First-principles data

Calculations on Pb substituting for Ge (Pb$_{\mathrm{Ge}}$) (site 2 of 3) in Cu1 Ge4 Ni3 Y2 (P$\bar{4}$m2, #115) (1 out of 12) with rev-vdW-DF2 yield a density of states N(E) averaged over approximately E$_F$ ± 0.4 eV of 0.470 states/eV per atom.
With PET-OMAD-S (machine-learned potential), we obtain for Al1 As2 Ga3 N2 (Cm, #8) a formation enthalpy of -0.2 eV/atom.
With HSE12s, we obtain for Ag8 P1 (I4/mmm, #139) a density of states N(E) averaged over approximately E$_F$ ± 0.2 eV of 0.230 states/eV per atom.
Calculations on a neutral S vacancy (site 3 of 3) in Pt2S3 (R-3m) (40-atom cell) with r2SCAN+rVV10 (remark: doubtful: the average over energy may be far from the value at the Fermi level itself, and can even change the other way) yield a density of states N(E) averaged over approximately E$_F$ ± 0.4 eV of 0.193 states/eV per atom.
With HSE06, we obtain for Al2 Ca1 Te4(100) (I422, #97) (4.0-Å-thick slab) an EA of 3.2 eV.
In the lab, La1 Se2 (P21/c) shows a band gap of 1.06 eV (film, optical transmission). With AM05, we obtain for S substituting for Se (S$_{\mathrm{Se}}$) (next to 1 Se) in La1 Se2 (P2$_1$/c, #14) (1 out of 16) a theoretical widest gap in the density of states around E$_F$ of 0.260 eV and a theoretical HOMO-LUMO gap of 0.260 eV.
Calculations on the (100) surface of MoMn2B4 (Immm) (4.5 Å film) with r²SCAN yield a density of states N(E) averaged over approximately E$_F$ ± 0.2 eV of 0.398 states/eV per atom, a spin polarization near the Fermi level of 15.81 % and a largest on-site spin moment of 3.062 μB.
Calculations on Cd1 Mg1 S2 Se1 Zn1 (Cc, #9) with SCAN0 yield an optical transition energy (median) of 8.163 eV.
With DD-RSH-CAM, we obtain for Al substituting for In (Al$_{\mathrm{In}}$) in Ag2 In2 S3 Se1 (C2, #5) (1 out of 12) a theoretical widest gap in the density of states around E$_F$ of 1.848 eV and a theoretical HOMO-LUMO gap of 1.848 eV.
With r²SCAN, we obtain for I4 In2 Rb1 Tl1 (P2/m, #10) (remark: doubtful) a CBM effective mass of 0.34 m_e.
Calculations on Ag1 In1 S1 Te1(010) (Cc, #9) (13.0-Å-thick slab) with PBEsol yield an ionization potential of 5.5 eV.
Calculations on In1 Se3 (P1, #1) with rVV10 yield a formation enthalpy of -0.2 eV/atom.